First-principles data

At the PBE0 level, Re3B (Cmcm) shows a formation energy from the elements of -0.3 eV/atom.

At the r2SCAN+rVV10 level, YbCd6 (I23, no. 197) shows a formation energy from the elements of -0.2 eV/atom.

According to PBE+D3, rock-salt caesium fluoride has a shear modulus of a randomly oriented polycrystal of 10.1 GPa, an aggregate Young's modulus of 26.5 GPa, an isotropic Poisson ratio ν of 0.308, an elastic constant C11 of 44.1 GPa, an elastic constant C12 of 12.5 GPa and an elastic constant C13 of 12.5 GPa. Measurements on CsF (Fm-3m) find a shear modulus of 9.61 GPa (NaCl structure, polycrystal, 298 K, Voigt-Reuss-Hill average of single-crystal constants, from single-crystal elastic constants), a Young's modulus of 25.41 GPa (NaCl structure, polycrystal, 298 K, Voigt-Reuss-Hill average of single-crystal constants, from single-crystal elastic constants), a Poisson's ratio of 0.318 (Voigt-Reuss-Hill average of Haussühl's measured elastic constants), a C11 of 44.06 GPa (NaCl structure, single crystal, 298 K, adiabatic, ultrasonic) and a C12 of 15.4 GPa (rocksalt).

According to RPA, beta-Ge3N4 (P63/m) (on the r2SCAN structure) has a cohesive energy E_coh of 4.52 eV/atom.

According to optB88-vdW, Th3P4-type La3Te4 has a mean atomic volume of 33 Å^3/atom. Measurements on it find a volume of 31.88 Å³/atom (diffraction).

According to r2SCAN+rVV10, lutetium(III) oxide (Ia-3, no. 206) has a mean atomic volume of 14 Å^3/atom. Experimentally, it has a volume of 14.04 Å³/atom (diffraction).

According to PBE+D3, muriate of potash has a calculated band gap of 5.2 eV. When it is measured, the band gap is 8.7 eV.

At the revTPSS level, cubic yttrium(III) oxide (Ia-3, no. 206) shows a bulk modulus B of 141 GPa. In experiments on it, the bulk modulus is 145 GPa.

At the r²SCAN level, Ba2GdInSe5 (Cmc21) shows a formation energy from the elements of -1.9 eV/atom.

According to PBE, layered perovskite neodymium dititanate (remark: 4f levels left out) has a calculated band gap of 3.0 eV.

At the vdW-DF2 level, Na2Ti2As2O (I4/mmm, no. 139) shows a unit-cell parameter a of 4.153 Å and a c lattice constant of 15.477 Å. Measurements on it find a = 4.079, c = 15.316 Å (anti-K2NiF4 type, 280 K, powder neutron diffraction).

At the vdW-DF2 level, CsCeCdSe3 (Cmcm, no. 63) shows a mean atomic volume of 37 Å^3/atom. Experimentally, it has a volume of 32.91 Å³/atom (153 K, diffraction).

According to revPBE, gadolinium orthoaluminate perovskite has a spin moment per Gd atom of 6.81 Bohr magnetons. As measured, it has an ordered moment of 6.1 μB (for Gd, below 0.83 of the Néel temperature, neutron diffraction).

At the PBEsol level, dirubidium carbonate (P21/c, no. 14) shows a unit-cell parameter a of 5.840 Å, a unit cell dimension b of 9.957 Å, a c lattice constant of 7.485 Å and an interaxial angle β of 97.10 °.

According to HSEsol, Cs2KMnF6 (Fm-3m, no. 225) has a spin moment per Mn atom of 3.27 Bohr magnetons.

According to rVV10, VCo3 (P63/mmc, no. 194) has a mean atomic volume of 11 Å^3/atom. In the lab, VCo3 (P6/mmm) shows a volume of 11.21 Å³/atom (diffraction).